Computed values

Crystal	Symmetry	Case	Theory	Remark	Result	experiment
Zn4SSe2Te	I-42m	-3% strain along [001], no Poisson relaxation	DFT-PBEsol	without LO-TO splitting	ω_max(Γ) 314 cm^-1	-
1T-SnSe2	P-3m1	-	PET-OMAD-S+D3(BJ) (machine-learned potential)	doubtful: it relaxed to a cell whose proportions differ from the given one's by over 8%	mean atomic volume 23.3 Å³/atom	volume = 25.64 Å³/atom (diffraction)
rock-salt TiC	Fm-3m	-	DFT (LDA)	-	average DOS within approximately ±0.2 eV of the Fermi level 0.153 states/eV per atom; avg. Fermi velocity vF 5.516 10⁵ m/s	-
Hf3ZrCN2	I4mm	-	DFT-HSE06	-	theoretical VBM–CBM gap 0.00 eV	-